| Compound | Symmetry | System | experiment | Method | Result |
|---|---|---|---|---|---|
| HfCo2Si2 | No. 139 | - | - | PBEsol | second-order elastic constant C33 356.6 GPa; second-order elastic constant C44 120.5 GPa; Poisson's ratio (Hill) 0.267; aggregate compressional wave velocity V_P 6.308 km s⁻¹; speed of sound (shear waves, polycrystal) 3.559 km s⁻¹; Debye temperature (elastic) 501.8 K |
| Zn2SSe | P3m1 | -0.8% biaxial strain in the (0001) plane | - | PBEsol | second-order elastic constant C33 142.5 GPa; second-order elastic constant C44 25.03 GPa; strain-induced change in total energy 1.645 meV per atom; half-trace of the in-plane stress tensor (compression negative) -1.192 GPa; Poisson's ratio (Hill) 0.320; aggregate compressional wave velocity V_P 4.865 km s⁻¹ |
| InAlSb2 | P3m1 | - | - | PBEsol | second-order elastic constant C33 97.12 GPa; second-order elastic constant C44 19.08 GPa; Poisson's ratio (Hill) 0.285; estimated Vickers hardness (empirical correlation) 3.618 GPa; aggregate compressional wave velocity V_P 3.985 km s⁻¹; speed of sound (shear waves, polycrystal) 2.184 km s⁻¹ |
| LaAgSb2 | No. 129 | at 8 GPa | LaAgSb2 (layered tetragonal Sb-square-net structure, P4/nmm) at ambient pressure: Debye temperature = 260 K (single crystal, calorimetric, relaxation calorimetry) | PBEsol | second-order elastic constant C33 115.1 GPa; second-order elastic constant C44 56.27 GPa; Poisson's ratio (Hill) 0.301; aggregate compressional wave velocity V_P 4.382 km s⁻¹; speed of sound (shear waves, polycrystal) 2.338 km s⁻¹; Debye temperature (elastic) 272.5 K |
| LaPd2Ge2 | I4/mmm | - | Debye temperature = 291 K (ThCr2Si2-type, calorimetric, thermal relaxation calorimetry) | PBEsol | second-order elastic constant C33 176.8 GPa; second-order elastic constant C44 50.05 GPa; Poisson's ratio (Hill) 0.338; aggregate compressional wave velocity V_P 4.498 km s⁻¹; speed of sound (shear waves, polycrystal) 2.227 km s⁻¹; Debye temperature (elastic) 279.1 K |
| ScInN2 | No. 156 | - | - | rev-vdW-DF2 | second-order elastic constant C33 161.2 GPa; second-order elastic constant C44 46.03 GPa; Poisson's ratio (Hill) 0.343; aggregate compressional wave velocity V_P 6.158 km s⁻¹; speed of sound (shear waves, polycrystal) 3.012 km s⁻¹; Debye temperature (elastic) 406.7 K |
| Hf2TiC3 | P-3m1 | - | - | r2SCAN | second-order elastic constant C33 489.1 GPa; second-order elastic constant C44 191.4 GPa; polarization-averaged intraband plasma energy 3.722 eV; in-plane Drude plasma frequency 3.696 eV; ħω_p,c 3.774 eV; ρ_0λ averaged over transport directions 25.99 10⁻¹⁶ Ω m² |
| bismuth oxysulphide (Bi2O2S) | No. 164 | - | - | PBEsol | second-order elastic constant C33 160.0 GPa; second-order elastic constant C44 60.00 GPa; Poisson's ratio (Hill) 0.319; aggregate compressional wave velocity V_P 4.338 km s⁻¹; speed of sound (shear waves, polycrystal) 2.238 km s⁻¹; Debye temperature (elastic) 283.7 K |
| KLaO2 | R-3m | - | - | PBEsol | second-order elastic constant C33 94.84 GPa; second-order elastic constant C44 25.04 GPa; Poisson's ratio (Hill) 0.273; aggregate compressional wave velocity V_P 5.055 km s⁻¹; speed of sound (shear waves, polycrystal) 2.825 km s⁻¹; Debye temperature (elastic) 355.9 K |
| Ta3HfC4 | No. 123 | - | - | PBEsol | second-order elastic constant C33 687.4 GPa; second-order elastic constant C44 182.8 GPa; Poisson's ratio (Hill) 0.221; aggregate compressional wave velocity V_P 6.559 km s⁻¹; speed of sound (shear waves, polycrystal) 3.927 km s⁻¹; Debye temperature (elastic) 578.0 K |
| Nb2Hf2C3 | No. 139 | - | - | r2SCAN | second-order elastic constant C33 458.1 GPa; second-order elastic constant C44 134.1 GPa; Poisson's ratio (Hill) 0.267; aggregate compressional wave velocity V_P 6.280 km s⁻¹; speed of sound (shear waves, polycrystal) 3.539 km s⁻¹; Debye temperature (elastic) 493.9 K |
| copper scandium oxide (CuScO2) | No. 166 | lattice fixed to that of CuGaO2 | - | LDA | second-order elastic constant C33 610.7 GPa; second-order elastic constant C44 1.14 GPa; Poisson's ratio (Hill) 0.433 |
| InAl2N3 | No. 164 | - | - | PBEsol | second-order elastic constant C33 530.4 GPa; second-order elastic constant C44 137.8 GPa; Poisson's ratio (Hill) 0.225; aggregate compressional wave velocity V_P 8.497 km s⁻¹; speed of sound (shear waves, polycrystal) 5.062 km s⁻¹; Debye temperature (elastic) 782.3 K |
| tetragonal strontium molybdate(VI) | - | - | C33 = 104 GPa (tetragonal, single crystal, 298 K), C44 = 34.9 GPa (ultrasound velocities), Poisson's ratio = 0.278 (298 K, Hill average from single-crystal elastic constants, ultrasonic pulse), longitudinal speed of sound = 5.079 km/s (Hill average from single-crystal elastic constants, ultrasonic pulse), transverse speed of sound = 2.712 km/s (Hill average from single-crystal elastic constants, ultrasonic pulse), Debye temperature = 252 K (scheelite, from elastic constants) | PBEsol | second-order elastic constant C33 104.3 GPa; second-order elastic constant C44 33.73 GPa; Poisson's ratio (Hill) 0.298; aggregate compressional wave velocity V_P 4.957 km s⁻¹; speed of sound (shear waves, polycrystal) 2.660 km s⁻¹; Debye temperature (elastic) 363.4 K |
| ZrRuPtSi2 | No. 119 | - | - | r2SCAN | second-order elastic constant C33 367.9 GPa; second-order elastic constant C44 82.82 GPa; polarization-averaged intraband plasma energy 4.960 eV; in-plane Drude plasma frequency 4.328 eV; ħω_p,c 6.028 eV; ρ_0λ averaged over transport directions 13.40 10⁻¹⁶ Ω m² |
| InAlPAs | No. 156 | (0001) biaxial strain, ε = +0.75% | - | PBEsol | second-order elastic constant C33 136.4 GPa; second-order elastic constant C44 28.02 GPa; strain-induced change in total energy 1.181 meV per atom; half-trace of the in-plane stress tensor (compression negative) 1.100 GPa; Poisson's ratio (Hill) 0.280; aggregate compressional wave velocity V_P 5.140 km s⁻¹ |